Computed values

Crystal  Symmetry  Case  experiment  Method  Remark  Result
Rh2O3(II)-type In2O3  -  [010] axis strained uniaxially by -1.5%  unstrained In2O3 (phase not stated): optical gap 3.7 eV (direct)  optB88-vdW  -  calculated band gap 1.05 eV
MgSbSe2Br  C2/m  -  -  r2SCAN0  -  calculated smallest direct gap 3.084 eV
RbSiH2  C2  +1% biaxial strain parallel to (100)  -  GGA-PBEsol  -  static dielectric constant 6.0
Ca2SiSe5  Cm  -  -  r2SCAN meta-GGA  -  electron effective mass 0.37 electron masses
Sc2RuIn  P4/mmm  -  -  GGA-PBEsol  -  lowest optical phonon at the zone centre (negative if imaginary) 109.0 cm⁻¹
Au2Ag3  R-3m  -  -  MS0  -  formation energy -0.05 eV per atom
Ta5Cu  Cmmm  -  -  PET-OMat-S (machine-learned potential)  without LO-TO splitting  highest zone-center phonon 174 cm⁻¹
WMoRh2  I4/mmm  -  -  RPA@r2SCAN  -  formation energy -0.17 eV per atom
Zr6Cr3NiIr2  Cmmm  -  -  r2SCAN meta-GGA  without LO-TO splitting  highest zone-center phonon 226 cm⁻¹
CaPtLi2  P4/mmm  -  -  GGA-PBEsol  doubtful  mean Fermi velocity 5.059 10⁵ m/s
Fr2SnCl4  I4/mmm  -  -  GGA-PBEsol  -  electron effective mass 0.24 electron masses
InBSb2  Pmm2  -  -  PBEsol+SOC  -  density of states within about 0.2 eV of the Fermi level 0.418 states/eV per atom
ZrZn2Si  P4/mmm  at the lattice parameters of TiZn2Si  -  r2SCAN+D3(BJ)-ATM  -  resistivity times mean free path, ρλ (in the basal plane) 12.19 10⁻¹⁶ Ω m²; resistivity times mean free path, ρλ (along c) 17.94 10⁻¹⁶ Ω m²
MgCdHgTe3  P-4m2  -  -  PET-OMAD-S (machine-learned potential)  -  shear modulus (Hill average) 10.25 GPa; Young's modulus (Hill average) 28.20 GPa; elastic constant C11 55.60 GPa; elastic constant C12 24.12 GPa; elastic constant C13 33.80 GPa; elastic constant C33 44.57 GPa
FrBe2BO3F2  R32  +1% biaxial strain parallel to (0001)  -  DD-r2SCANH  -  calculated band gap 10.00 eV
Ga3AlBP5  Imm2  at the lattice parameters of Ga3AlBAs5  -  HSE06 hybrid DFT  -  calculated smallest direct gap 1.659 eV
Ti5V3  P4/mmm  -  -  HSE06 hybrid DFT  -  density of states within about 0.2 eV of the Fermi level 1.446 states/eV per atom
MgMn2Hg2Te5  Imm2  -  -  GGA-PBEsol  not the ground state  volume 32.4 Å³ per atom
Pd9CdIn2  P-3m1  -  -  HSE06 hybrid DFT  -  volume 16.0 Å³ per atom
Mg3Ir2Cu  Cmmm  -  -  DFT-LDA  -  calculated band gap 0.00 eV
YTaSb  P4/nmm  on the lattice of YHfSb  -  r2SCAN meta-GGA  -  resistivity times mean free path, ρλ (along c) 34.05 10⁻¹⁶ Ω m²
Pb4Se2STe  Cm  -  -  r2SCAN meta-GGA  -  highest zone-centre vibration of the computed cell 169.9 cm⁻¹; energy of mixing from Pb4S3Te and Pb4Se3Te in the C2/m structure 0.625 meV/atom
PdCuZn  I4mm  at the lattice parameters of PdAuZn  -  GGA-PBEsol  -  lowest optical phonon at the zone centre (negative if imaginary) 113.5 cm⁻¹
t-HfO2  -  -2.4% biaxial strain parallel to (100)  unstrained HfO2 (P21/c): volume 11.53 Å³/atom (diffraction)  revTPSS  -  volume 10.7 Å³ per atom
BaCa2C3N6  C2/m  -  -  DD-r2SCANH  -  calculated band gap 5.68 eV
Cs3Ag2I  P4/mmm  -  -  DFT-LDA  doubtful: it relaxed to a cell whose proportions differ from the given one's by over 8%  elastic constant C44 6.68 GPa; Poisson's ratio (Hill average) 0.257; longitudinal speed of sound in a polycrystal 2.144 km/s; transverse speed of sound in a polycrystal 1.226 km/s; elastic Debye temperature 119.5 K
Ni2CuIn  P4/mmm  -  -  vdW-DF3-opt2  -  elastic Debye temperature 376.3 K
Cs2PoBrCl5  I4mm  +1% biaxial strain parallel to (100)  -  GGA-PBEsol  without LO-TO splitting  highest zone-center phonon 272 cm⁻¹
NbW3Ti2C3  P3m1  -  -  r2SCAN meta-GGA  -  volume 12.8 Å³ per atom
NaLiO2  P-6m2  -  -  r2SCAN meta-GGA  -  electron effective mass 0.64 electron masses
Li2TiSe3  Imm2  -  -  GGA-PBEsol  -  volume 23.9 Å³ per atom
WTiSi2  P4mm  -  -  r2SCAN meta-GGA  -  volume 14.3 Å³ per atom